Q: What does DFT (PBEsol) give for tetragonal Cu2ZnZrSe4 (I-42m)?
A: The V/N is 22.6 Å3/atom.

Q: What does TM give for orthorhombic Ca4SSe3 (Cmmm)?
A: The V/N is 25.0 Å3/atom.

Task: estimate the HISS result for TaCoIr (P63/mmc).
Answer: V/N 13.5 Å3/atom

Task: estimate the DFT (PBEsol) result for K4MgAsP (R3m).
Answer: V/N 36.6 Å3/atom

Q: What does DFT (PBEsol) give for Hf2Pt2GaBi (Fdd2)?
A: The V/N is 20.6 Å3/atom.

Task: estimate the HSE06 hybrid DFT result for triclinic Mg2AsP7 (P1) (uniaxially strained by -3% along [001]).
Answer: V/N 19.7 Å3/atom

Q: What does rev-vdW-DF2 give for monoclinic As2SSe2 (C2/m) (at p = 1 GPa)?
A: The V/N is 22.3 Å3/atom.

Q: What does r2SCAN meta-GGA give for cubic InCo4NiSe8 (F-43m)?
A: The V/N is 18.6 Å3/atom.

Q: What does r2SCAN meta-GGA give for orthorhombic In3BN2As2 (Pmm2)?
A: The V/N is 18.0 Å3/atom.

In experiments on Ca3SnO (Pm-3m), the volume is 22.59 Å³/atom (diffraction).
Q: What does WC give for antiperovskite Ca3SnO (Pm-3m)?
A: The V/N is 21.9 Å3/atom.

Q: What does DFT (PBEsol) give for IrNi6Cu (P4/mmm)?
A: The V/N is 11.0 Å3/atom.

Q: What does SOGGA11 give for MnNiSi (P63/mmc) (at 6 GPa)?
A: The V/N is 11.8 Å3/atom.

Measurements on WN (P-6m2) find a volume of 10.23 Å³/atom (diffraction).
Task: estimate the PET-OMAD-S (machine-learned potential) result for delta-WN.
Answer: V/N 10.1 Å3/atom

Task: estimate the DFT (PBEsol) result for rhombohedral MgHg2Zn2Te5 (R3m).
Answer: V/N 31.7 Å3/atom

Task: estimate the MACE-MPA-0 (machine-learned potential) result for triclinic Sr2IrBiO6 (P-1) (remark: not the ground state).
Answer: V/N 14.7 Å3/atom

Task: estimate the SevenNet-0 (machine-learned potential) result for In2Ga2NSb3 (R-3m).
Answer: V/N 22.4 Å3/atom